DFT results

As measured, unstrained Nb2O5 (monoclinic) has a density of 4.6 g/cm³. Within HSE06 hybrid DFT, R-Nb2O5 (C2/m) ((100) biaxial strain, ε = +0.75%) is found to have a lattice constant a of 12.74 Å, a lattice constant b of 3.846 Å, a lattice constant c of 4.008 Å, a density of 4.494 g/cm³, a mean distance to the nearest neighbour of 1.842 Å and a shortest distance from O to its first shell of neighbours of 1.751 Å. Measurements on unstrained NbTe4 (P4/mcc) find a = 6.494 Å (powder X-ray diffraction). Within r2SCAN meta-GGA, NbTe4 (P4/mcc) (uniaxial strain ∥ [001]: +0.75%) is found to have a lattice constant a of 6.590 Å, a lattice constant c of 6.991 Å, a density of 6.599 g/cm³, a mean distance to the nearest neighbour of 2.904 Å, a shortest distance from Te to its first shell of neighbours of 2.904 Å and a longest distance from Te to its first shell of neighbours of 2.968 Å. Zr2PtS6 (P-31m) ((0001) biaxial strain, ε = +2%) was studied in HSE06+D3, where its lattice constant a equals 6.279 Å, its lattice constant c equals 6.007 Å, its density equals 4.614 g/cm³, its mean distance to the nearest neighbour equals 2.449 Å, its shortest distance from Pt to its first shell of neighbours equals 2.415 Å and its longest distance from Pt to its first shell of neighbours equals 2.415 Å. Within r2SCAN+rVV10, NbSn2S3Se3 (R3) is found to have a lattice constant a of 6.510 Å, a lattice constant c of 17.99 Å, a density of 5.005 g/cm³, a mean distance to the nearest neighbour of 2.534 Å, a shortest distance from Nb to its first shell of neighbours of 2.370 Å and a longest distance from Nb to its first shell of neighbours of 2.370 Å. Ti5C4N (Immm) ((010) biaxial strain, ε = +0.75%) was studied in r2SCAN meta-GGA, where its lattice constant a equals 3.075 Å, its lattice constant b equals 4.292 Å, its lattice constant c equals 15.38 Å, its density equals 4.932 g/cm³, its mean distance to the nearest neighbour equals 2.146 Å and its shortest distance from N to its first shell of neighbours equals 2.146 Å. TiRuPt2Si5 (P3m1) (uniaxial strain ∥ [0001]: -0.75%) was studied in r2SCAN meta-GGA, where its lattice constant a equals 4.015 Å, its lattice constant c equals 10.23 Å, its density equals 7.898 g/cm³, its mean distance to the nearest neighbour equals 2.458 Å, its shortest distance from Pt to its first shell of neighbours equals 2.478 Å and its longest distance from Pt to its first shell of neighbours equals 2.602 Å. MgHfNbC (P2/m) was studied in r2SCAN meta-GGA, where its lattice constant a equals 5.474 Å, its lattice constant b equals 3.230 Å, its lattice constant c equals 7.987 Å, its density equals 7.530 g/cm³, its mean distance to the nearest neighbour equals 2.434 Å and its β of the conventional cell equals 106.1 °. Within r2SCAN meta-GGA, SnSi2O6 (C222) ((001) biaxial strain, ε = -2.4%) is found to have a lattice constant a of 5.064 Å, a lattice constant b of 9.325 Å, a lattice constant c of 6.053 Å, a density of 3.147 g/cm³, a mean distance to the nearest neighbour of 1.641 Å and a shortest distance from O to its first shell of neighbours of 1.600 Å. Within r2SCAN meta-GGA, Cu2Sn3Pb (Pn-3m) is found to have a lattice constant a of 6.498 Å, a density of 8.356 g/cm³ and a mean distance to the nearest neighbour of 2.814 Å. Within r2SCAN meta-GGA, NaAgTa2N4 (P1) (at p = 8 GPa) is found to have a lattice constant a of 5.703 Å, a lattice constant b of 5.710 Å, a lattice constant c of 11.26 Å, a density of 8.056 g/cm³, a mean distance to the nearest neighbour of 2.017 Å and a shortest distance from Na to its first shell of neighbours of 2.286 Å. Within r2SCAN meta-GGA, PtAuO2 (P2/m) is found to have a lattice constant a of 6.017 Å, a lattice constant b of 3.102 Å, a lattice constant c of 6.233 Å, a density of 12.44 g/cm³, a mean distance to the nearest neighbour of 2.086 Å and a β of the conventional cell of 103.3 °. As measured, unstrained Mg2SnO4 (Fd-3m) has a density of 4.74 g/cm³. Within r2SCAN meta-GGA, Mg2SnO4 (C2/m) (uniaxial strain ∥ [100]: -0.75%) is found to have a lattice constant a of 10.73 Å, a lattice constant b of 3.171 Å, a lattice constant c of 5.139 Å, a density of 4.826 g/cm³, a mean distance to the nearest neighbour of 1.970 Å and a shortest distance from O to its first shell of neighbours of 1.960 Å. Within DFT (PBEsol), Mn2Fe2Ni3 (R3m) (at 15 GPa) is found to have a lattice constant a of 2.389 Å, a lattice constant c of 41.42 Å, a density of 9.672 g/cm³, a mean distance to the nearest neighbour of 2.378 Å, a shortest distance from Fe to its first shell of neighbours of 2.349 Å and a longest distance from Fe to its first shell of neighbours of 2.409 Å. Ti3Ru3IrPt2Sn3 (Imm2) (+0.75% uniaxial strain along [100]) was studied in r2SCAN meta-GGA, where its lattice constant a equals 4.185 Å, its lattice constant b equals 12.39 Å, its lattice constant c equals 7.317 Å, its density equals 12.12 g/cm³, its mean distance to the nearest neighbour equals 2.739 Å and its shortest distance from Ti to its first shell of neighbours equals 2.719 Å. FePt3Ni12 (P4/mmm) (at p = 6 GPa) was studied in r2SCAN meta-GGA, where its lattice constant a equals 3.572 Å, its lattice constant c equals 14.22 Å, its density equals 12.31 g/cm³, its mean distance to the nearest neighbour equals 2.496 Å, its shortest distance from Pt to its first shell of neighbours equals 2.526 Å and its longest distance from Pt to its first shell of neighbours equals 2.561 Å. Within HSE06 hybrid DFT, InGa3Al3As7 (R3m) (-0.75% biaxial strain in the (0001) plane) is found to have a lattice constant a of 4.029 Å, a lattice constant c of 70.00 Å, a density of 4.705 g/cm³, a mean distance to the nearest neighbour of 2.466 Å, a shortest distance from In to its first shell of neighbours of 2.555 Å and a longest distance from In to its first shell of neighbours of 2.631 Å.